Formula, Symmetry, Theory, Result, experiment
monoclinic BaBi2O4, C2/m, r²SCAN, mass per unit volume 6.82 g/cm³; decomposition energy ΔEd (compound minus competing phases) -28 meV per atom; cohesive energy per atom 4.37 eV per atom, -
hexagonal Lu5Ge3, P63/mcm, r²SCAN, ΔHf -0.87 eV per atom, "formation enthalpy = -745 kJ/mol (give or take 0.023, at 298 K)"
orthorhombic Y3Se4, Cmmm, r²SCAN, incompressibility 58 GPa, -
orthorhombic La3SbO7, Cmcm, "MPB, on r2SCAN with the gap of HSE06", lower wavelength bound of a waveguide's anomalous-dispersion regime 580 nm, -